Simulation summary

- monoclinic MgZnSi$_2$N$_4$ (Pc), 5 GPa: PET-MAD-S 1.6 (machine-learned potential) average volume per atom 10.2 A^3/atom
- rhombohedral GaAlSb$_2$ (R3m): GGA-PBE average volume per atom 30.1 A^3/atom
- HgS (P63mc), +2.25% biaxial strain in the (0001) plane: PET-MAD-S 1.6 (machine-learned potential) average volume per atom 26.8 A^3/atom; vs experiment: unstrained HgS (F-43m): volume = 25.05 Å³/atom (diffraction)
- T2-V$_5$B$_2$Si, uniaxially strained by -2% along [001]: GGA-PBEsol average volume per atom 10.8 A^3/atom; vs experiment: unstrained V5B2Si (I4/mcm): volume = 11.38 Å³/atom (diffraction)
- orthorhombic MnFeCo$_2$Ni$_4$ (Pmm2), uniaxially strained by +2.4% along [001]: MEAM (force field) average volume per atom 11.4 A^3/atom
- rhombohedral Ti$_2$Zr$_3$N$_5$ (R$\bar{3}$m): GGA-PBE average volume per atom 11.1 A^3/atom
- antifluorite Li2Te (Fm-3m), at 0.5 GPa: r²SCAN average volume per atom 22.5 A^3/atom; vs experiment: Li2Te (Fm-3m) at ambient pressure: volume = 22.93 Å³/atom (diffraction)
- hexagonal titanium monosulphide (TiS) (P6$_3$/mmc), uniaxially strained by -1.5% along [11$\bar{2}$0]: LAK average volume per atom 15.2 A^3/atom; vs experiment: unstrained TiS (P63/mmc): volume = 15.18 Å³/atom (diffraction)
- monoclinic Au$_5$Cu$_3$Sn$_8$ (P2/m), uniaxially strained by -1% along [001]: vdW-DF2 average volume per atom 26.1 A^3/atom
- orthorhombic Mo$_3$NbSe$_8$ (Pmm2): DFT-LDA average volume per atom 19.7 A^3/atom
- tetragonal LaYAl$_2$O$_6$ (I$\bar{4}$2m), uniaxially strained by -0.5% along [001]: GGA-PBEsol average volume per atom 10.4 A^3/atom
- orthorhombic AlB$_3$N$_3$P (Pmm2): PBE+D3(BJ) average volume per atom 13.6 A^3/atom
- monoclinic PtPdTeSe$_3$ (Pc), (001) biaxial strain, ε = +1%: rev-vdW-DF2 average volume per atom 23.1 A^3/atom
- monoclinic Al$_6$S$_7$ (P2$_1$/m): GGA-PBE average volume per atom 18.6 A^3/atom
- orthorhombic BaSrMn$_2$O$_5$ (Pmc2$_1$), ferromagnetic (010) sheets with alternating magnetization: GGA-PBE average volume per atom 13.6 A^3/atom
- tetragonal Ba$_3$HfTi$_2$O$_9$ (P4/mmm): GGA-PBEsol average volume per atom 13.2 A^3/atom